(0001)-oriented tellurium-I surface, 15.9 Å film by DFT-PBEsol -> work function φ 4.46 eV [experimental value: Te (A8, P3121): work function 4.76 eV (photoelectric)]
(10-10)-oriented trigonal Hf₂TaC₃ surface (P-3m1), 8.3 Å film by DFT-r2SCAN -> work function φ 3.81 eV
WC-type MoN (P-6m2), (11-20) surface, 7.2 Å film by DFT-PBE -> work function φ 4.33 eV [experimental value: MoN (phase not stated): work function 5.33 eV (capacitor top electrode material)]
Janus PtSSe (P3m1), sheet, 3 layers by DFT-PBEsol (remark: doubtful) -> work function φ 5.44 eV
2H-TaS2 (P63/mmc), sheet, 4 layers by MS2 -> work function φ 6.10 eV [experimental value: TaS2 (P63/mmc): work function 5.6 eV]
(100)-oriented tetragonal CaPd₂As₂ surface (I4/mmm), 4.4 Å film by DFT-PBE -> work function φ 4.20 eV
FePd (P63/mmc), (10-10) surface, 9.3 Å film by DFT-PBEsol -> work function φ 4.86 eV
(10-10)-oriented rhombohedral TaNb₂N₃ surface (R32), 5.9 Å film by DFT-r2SCAN -> work function φ 4.15 eV